Na1 S2 Yb1 (space group R-3m) by vdW-DF-cx → spin moment of Yb 0.50 μB
rhombohedral TiF3 (space group R-3c) by r2SCAN0 → spin moment of Ti 0.72 μB
Ba1 F4 Mn1 (space group Cmc21) by PBE+D3 → lattice constant a 4.250 Å, lattice constant b 15.222 Å, lattice constant c 5.991 Å; vs expt.: a = 4.22, b = 15.1, c = 6 Å (255 K, diffraction, on the paper's own axes)
FeSiO3 (space group Pbca) by r2SCAN+U → lattice constant a 5.258 Å, lattice constant b 18.475 Å, lattice constant c 9.092 Å; vs expt.: a = 5.236 Å (293 K, powder X-ray diffraction, on the paper's own axes)
titanite-type CaSi2O5 by SCAN → computed band gap 5.85 eV
alpha-BiB3O6 by BLYP, Reuss's bound, as under hydrostatic pressure (remark: it relaxed far from the starting structure) → bulk modulus 29 GPa; vs expt.: bulk modulus = 38 GPa (high-pressure powder XRD)
B20 FeSi by PBEsol → energy of formation -0.62 eV/atom; vs expt.: formation enthalpy = -78.8 kJ/mol (298.15 K)
stibnite (Sb2S3) by revPBE+D3 (remark: without LO-TO splitting) → top optical phonon 327 cm-1
Ba3InS4Cl (space group I4/mcm) by rev-vdW-DF2 → lattice constant a 8.324 Å, lattice constant c 14.436 Å; vs expt.: a = 8.361, c = 14.381 Å (296 K, diffraction)
spinel MgCr2O4 by HSEsol → lattice constant a 8.262 Å; vs expt.: a = 8.332 Å (cubic normal spinel, powder, Rietveld refinement of X-ray or neutron diffraction)
H1 K1 O1 (space group P21/c) by optB88-vdW → lattice constant a 5.623 Å, lattice constant b 3.938 Å, lattice constant c 7.849 Å, cell angle β 110.67 degrees; vs expt.: a = 5.947 Å (77 K, neutron powder diffraction, on the paper's own axes)
VCl3 (space group R-3) by vdW-DF3-opt2 → spin moment of V 1.69 μB
tetragonal ZrAl3 by r2SCAN0 → volume 17.1 Å³/atom; vs expt.: volume = 17.28 Å³/atom (diffraction)
β-MgMoO4 (space group C2/m) by rVV10 → energy of formation -2.50 eV/atom; vs expt.: formation enthalpy = -329.9 kcal/mol (298 K)
γ-TiAl (space group P4/mmm) by MS2 (remark: in its own antiferromagnetic order) → net moment 0.00 μB/atom
Ti3SiC2 MAX phase by r2SCAN → longitudinal speed of sound 9.30 km/s, transverse speed of sound 5.72 km/s; vs expt.: longitudinal speed of sound = 9.142 km/s (polycrystal, ultrasonic pulse-echo), transverse speed of sound = 5.61 km/s (polycrystal)
w-AlN by B3LYP (remark: the highest of several in any direction) → LO phonon at Γ 922 cm⁻¹; vs expt.: zone-centre LO phonon = 917 cm⁻¹ (wurtzite, E1)
CdI2-type GeI2 (space group P-3m1) by HSE06 → energy of formation -0.33 eV/atom; vs expt.: formation enthalpy = -88.002 kJ/mol (298 K)
Al20 La1 Ti2 (space group Fd-3m) by r2SCAN → energy of formation -0.25 eV/atom
Cr2AlC MAX phase (space group P63/mmc) by HSE06+D3 → elastic constant C33 313 GPa, elastic constant C44 123 GPa, elastic constant C66 122 GPa
Pd3Si (space group Pnma) by MS2 → energy of formation -0.56 eV/atom; vs expt.: formation enthalpy = -252.3 kJ/mol
D03 Fe3Si by r2SCAN → lattice constant a 5.621 Å; vs expt.: a = 5.662 Å (D03, XRD)
B6 Eu1 (space group Pm-3m) by BEEF-vdW → elastic constant C33 428 GPa, elastic constant C44 66.3 GPa, elastic constant C66 66.3 GPa; vs expt.: C44 = 60 GPa (single crystal, 200 K, ultrasonic)
rocksalt LaS (space group Fm-3m) by PBE (remark: the same as its TO mode, since it is a metal in this method) → LO phonon at Γ 252 cm⁻¹